{"compound": "monoclinic Br4SeW", "space_group": "Cc", "method": "DFT (r2SCAN)", "net magnetic moment [μB per atom]": 0.00}
{"compound": "rhombohedral As3Cd4Rb", "space_group": "R-3m", "method": "r2SCAN+rVV10", "plasmonic quality −ε1/ε2 at 633 nm": 0.00, "reflectance at 633 nm [%]": 34, "transmittance of daylight through a film 10 nm thick [%]": 48, "contrast of the reflectance between polarisations at 633 nm [points]": 1, "mean ε2 of the transitions between bands from 800 to 2500 nm": 3.6, "mean absorption of a small sphere in water from 700 to 1350 nm [μm² per μm³]": 2.4}
{"compound": "Ca2TiO4", "space_group": "Pmc21", "method": "DFT (r2SCAN)", "electronic permittivity by r2SCAN": 4.61}
{"compound": "beta-PtO2", "space_group": "Pnnm", "system": "temperature: 600, doping: 21", "method": "r2SCAN with spin-orbit coupling", "peak power factor with electrons at 600 K for 10 fs [μW/(cm K²)]": 78.1, "peak power factor with electrons at 600 K for 10 fs along the best axis [μW/(cm K²)]": 82.0, "conductivity mass with 10²¹ holes per cm³ at 600 K [mₑ]": 2.20, "peak power factor with holes at 600 K for 10 fs [μW/(cm K²)]": 65.8, "peak power factor with holes at 600 K for 10 fs along the best axis [μW/(cm K²)]": 93.5}
{"compound": "Na2MgGeS4", "space_group": "I-42m", "method": "DFT (r2SCAN)", "formation energy [eV per atom]": -1.13}
{"compound": "triclinic F4HgIn", "space_group": "P-1", "method": "hybrid DFT (HSE06)", "calculated band gap [eV]": 4.03}
{"compound": "rhombohedral BrH4I3", "space_group": "R3", "method": "r2SCAN+rVV10", "net magnetic moment [μB per atom]": 0.00}
{"compound": "beta-Mg2Si", "method": "r2SCAN with independent particles and G0W0's gap, where absorption reaches 1 per μm", "remark": "by direct transitions alone, 1.90 eV above the indirect gap", "photon energy at which absorption reaches 1 per μm [eV]": 2.68}
{"compound": "orthorhombic RuSbSc", "space_group": "Pnma", "method": "r2SCAN+rVV10", "net magnetic moment [μB per atom]": 0.00}
{"compound": "orthorhombic NbS4Ti", "space_group": "Pmma", "method": "DFT (r2SCAN)", "remark": "the magnetic order is undecided", "net magnetic moment [μB per atom]": 0.17}
{"compound": "YIr2Be2", "space_group": "I4/mmm", "method": "DFT (r2SCAN)", "volume [Å³ per atom]": 14.9}
{"compound": "cubic Yb", "space_group": "Fm-3m", "method": "DFT (r2SCAN)", "density [g/cm³]": 8.18, "cohesive energy [eV/atom]": 2.02, "states at Fermi level [per eV per atom]": 0.754, "expt.": "density 6.977 g/cm³ (fcc, 298 K), cohesive energy 152.1 kJ/mol (enthalpy of atomisation)"}
{"compound": "Ca2HgAl", "space_group": "P4/mmm", "method": "DFT (r2SCAN)", "width of the hyperbolic range of photon energy [eV]": 0.00, "chroma C*": 7, "lightness L*": 79, "redness a*": 7, "yellowness b*": -1, "least plasma energy over polarisations [eV]": 4.67}
{"compound": "double perovskite Cl6Cs2InNa", "method": "r2SCAN+rVV10", "volume [Å³ per atom]": 28.6}
{"compound": "orthorhombic AlF4K", "space_group": "Cmcm", "method": "DFT (r2SCAN)", "electronic permittivity": 1.90}
{"compound": "tetragonal Ca2O10RbTa3", "space_group": "P4/mmm", "method": "DFT (r2SCAN)", "density-of-states mass of the electrons [mₑ]": 0.88, "electron mass in the lightest direction [mₑ]": 0.30, "electrons' distance to the next band at their edge [eV]": 0.27, "density-of-states mass of the holes [mₑ]": 9.71, "hole mass in the lightest direction [mₑ]": 2.28, "holes' distance to the next band at their edge [eV]": 0.00}
{"compound": "NaHfRuH6", "space_group": "R3", "method": "DFT (r2SCAN)", "calculated band gap [eV]": 0.00}
{"compound": "LiGaTeCl2", "space_group": "Pmn21", "method": "r2SCAN with spin-orbit coupling", "valley splitting of the valence edge in r2SCAN [meV]": 0.000}
{"compound": "tetragonal AgAlRe", "space_group": "P4/nmm", "method": "DFT (PBE)", "spin polarisation of the current, negative for the minority spin [%]": 0.0, "difference between the highest and the lowest plasma frequency [eV]": 2.38}
{"compound": "AgCa2YS4", "space_group": "Cmmm", "method": "DFT (r2SCAN)", "formation energy [eV per atom]": -2.00}
{"compound": "tetragonal BeHLaSi", "space_group": "P4/nmm", "method": "r2SCAN, from the Fermi surface", "mean plasma frequency [eV]": 2.56}
{"compound": "orthorhombic Cl2IK", "space_group": "Pbca", "method": "DD-RSH-CAM with spin-orbit coupling", "calculated excess of the least direct gap over the band gap by DD-RSH-CAM [eV]": 0.08}
{"compound": "tetragonal Au2Hf", "space_group": "I4/mmm", "method": "DFT (r2SCAN)", "remark": "the magnetic order is undecided", "largest atomic moment [μB]": 0.09, "magnetisation [T]": 0.04, "size of the spin polarisation at Fermi level [%]": 27, "lead of parallel spins over the best other order [meV per magnetic atom]": 3.9}
{"compound": "tetragonal AuLaPb2", "space_group": "P4/nmm", "method": "DFT (r2SCAN)", "net magnetic moment [μB per atom]": 0.00}
{"compound": "tetragonal GaGeNa4", "space_group": "P4/nmm", "method": "DFT (r2SCAN)", "formation energy [eV per atom]": -0.08}
{"compound": "ScCuSi", "space_group": "P-62m", "method": "DFT (r2SCAN)", "density [g/cm³]": 4.90, "energy above competing phases [meV/atom]": -46, "cohesive energy [eV/atom]": 4.89, "states at Fermi level [per eV per atom]": 0.16, "expt.": "density 4.85 g/cm³ (Fe2P type, X-ray density, X-ray powder diffraction)"}
{"compound": "rhombohedral BBe3Pt4", "space_group": "R3", "method": "a learned potential, on a structure that the potential relaxed and DFT didn't", "volume by a learned potential, on a structure that it relaxed and DFT didn't [Å³ per atom]": 11.46, "formation energy by a learned potential, on a structure that it relaxed and DFT didn't [eV per atom]": -0.446, "energy above rivals by a learned potential, on a structure that it relaxed and DFT didn't [meV per atom]": 167}
{"compound": "monoclinic Br3Cl3Li4O6", "space_group": "Pm", "method": "r2SCAN+rVV10", "density [g/cm³]": 2.44, "cohesive energy [eV/atom]": 2.80}
{"compound": "hexagonal TbTe", "space_group": "P63/mmc", "method": "DFT (r2SCAN)", "formation energy [eV per atom]": -1.50, "expt.": "TbTe (Fm-3m): formation enthalpy -1.762 eV/atom (powder, 298 K, EMF of concentration cells)"}
{"compound": "orthorhombic GeHgSe4Sr", "space_group": "Ama2", "method": "r2SCAN+rVV10, averaged at 300 K", "mean hole mass [mₑ]": 0.64}
{"compound": "trigonal AgNa5Te3", "space_group": "P3m1", "method": "DFT (PBEsol)", "formation energy [eV per atom]": -0.73}
{"compound": "monoclinic AlO4Ta", "space_group": "P21/c", "method": "DFT (r2SCAN)", "density [g/cm³]": 7.27, "cohesive energy [eV/atom]": 6.96, "expt.": "AlO4Ta (alumotantite, Pbcn): density 7.47 g/cm³"}